Computed values

Calculations on Ni5ZrAs (space group P4/mmm) with DFT (PBEsol) yield a softest optical mode frequency at q = 0 (negative if unstable) of 127.5 cm-1, a phonon contribution to the basal-plane electrical resistivity at 300 K of 36.55 μΩ-cm, a 300 K lattice-scattering resistivity along c of 34.54 μΩ-cm, an electron-phonon coupling strength λ of 0.199 and an electronic mean free path ℓ at 300 K of 8.155 nm.
With r2SCANh, we obtain for SnHfO4 (space group I41/amd) a theoretical smallest valence-to-conduction band gap at the same k-point of 4.022 eV.
Calculations on ZrGeO4 (space group Cmmm) (-1.5% biaxial strain parallel to (001)) with r2SCAN meta-GGA yield a softest optical mode frequency at q = 0 (negative if unstable) of 110.8 cm-1, an average ε∞ of 4.471 and a static refractive index n(0) averaged over directions of 2.115.
Calculations on AgRbTe (space group P63/mmc) with r2SCAN meta-GGA yield a V/N of 35 Å^3/atom.
With DFT (PBEsol), we obtain for GaTaF6 (space group Fm-3m) a softest optical mode frequency at q = 0 (negative if unstable) of -33.41 cm-1, an average ε∞ of 2.163, a static refractive index n(0) averaged over directions of 1.471 and a birefringence n∥ − n⊥ relative to the optic axis of 0.000.
With r2SCAN+rVV10, we obtain for TiHf2S2Se4 (space group P3m1) (-1.5% biaxial strain parallel to (0001)) a near-Fermi-level density of states (DOS, window half-width ≈ 0.2 eV) of 0.090 states/eV per atom.
With r2SCAN meta-GGA, we obtain for InScO3 (space group R32) (remark: without LO-TO splitting) a highest-frequency Γ mode without LO–TO splitting of 627 cm-1.
With PET-MAD-S 1.6 (machine-learned potential), we obtain for NaBO2 (space group I-42d) a C44 of 107.3 GPa, a VRH Poisson's ratio of 0.250, a longitudinal sound velocity vl (polycrystalline) of 9.368 km s⁻¹, a transverse sound velocity vt of the polycrystalline aggregate of 5.409 km s⁻¹ and a θD^el of 878.4 K.
Calculations on CuTaHf (space group P4/mmm) with DFT (PBEsol) yield a basal-plane ρλ of 7.782 10⁻¹⁶ Ω m², an out-of-plane (c-axis) ρλ product of 16.50 10⁻¹⁶ Ω m², a VRH Poisson's ratio of 0.396, a longitudinal sound velocity vl (polycrystalline) of 3.905 km s⁻¹, a transverse sound velocity vt of the polycrystalline aggregate of 1.618 km s⁻¹ and a θD^el of 212.0 K.
With rev-vdW-DF2, we obtain for BiCaS2Br (space group C2/m) an electron effective mass of 0.38 m_0.
Calculations on Ag2Pt3Ba (space group P6/mmm) (constrained to the BaPt3Cu2 lattice) with r2SCAN meta-GGA yield a near-Fermi-level density of states (DOS, window half-width ≈ 0.2 eV) of 0.448 states/eV per atom.
Calculations on AgBa2 (space group P-3m1) with DFT (PBEsol) yield a direction-averaged ρλ of 23.17 10⁻¹⁶ Ω m², a basal-plane ρλ of 24.39 10⁻¹⁶ Ω m², an out-of-plane (c-axis) ρλ product of 21.07 10⁻¹⁶ Ω m², a VRH Poisson's ratio of 0.308, a longitudinal sound velocity vl (polycrystalline) of 2.028 km s⁻¹ and a transverse sound velocity vt of the polycrystalline aggregate of 1.069 km s⁻¹.
Calculations on Co6TiZr2Sc3 (space group Cmmm) with r2SCAN meta-GGA (remark: doubtful) yield a formation enthalpy of -0.4 eV per atom.
With vdW-DF-cx, we obtain for WCaO4 (space group P2/c) (+1.6% biaxial strain parallel to (100)) a theoretical smallest valence-to-conduction band gap at the same k-point of 3.263 eV.
With r2SCAN+D3(BJ), we obtain for ScHBr2 (space group P63/mmc) (constrained to the LuHBr2 lattice) a softest optical mode frequency at q = 0 (negative if unstable) of 14.39 cm-1.
Calculations on Rb2PdAsP (space group P21/m) (-2.4% biaxial strain in the (001) plane) with DFT (PBEsol) yield a V/N of 28 Å^3/atom.
Calculations on epsilon-TiO with HSE12 yield a V/N of 10 Å^3/atom. When TiO (Fm-3m) is measured, the volume is 9.11 Å³/atom (diffraction).
With DFT (PBEsol), we obtain for Al3Fe2Mn (space group P4/mmm) a C13 of 138.7 GPa, a C33 of 249.9 GPa, a C44 of 144.6 GPa, a largest atomic spin magnetic moment of 2.158 Bohr magnetons, a VRH Poisson's ratio of 0.260 and a longitudinal sound velocity vl (polycrystalline) of 7.319 km s⁻¹.
Calculations on In4Sb3P (space group Cm) with AM05 yield a theoretical electronic band gap of 0.0 eV.
With MS-B86bl, we obtain for MgK2GeCl6 (space group R-3) a V/N of 28 Å^3/atom.
With HSE06+D3(BJ), we obtain for VS2 (space group R-3m) (+1.6% biaxial strain in the (0001) plane) a theoretical electronic band gap of 0.0 eV.
With r2SCAN meta-GGA, we obtain for GaIrMg (space group I4mm) a softest optical mode frequency at q = 0 (negative if unstable) of 168.2 cm-1.
With DFT-LDA, we obtain for HfWS4 (space group P-6m2) (remark: without LO-TO splitting) a highest-frequency Γ mode without LO–TO splitting of 416 cm-1.
Calculations on Ag7Si (space group Fm-3m) with HSE06 hybrid DFT yield a softest optical mode frequency at q = 0 (negative if unstable) of 22.63 cm-1.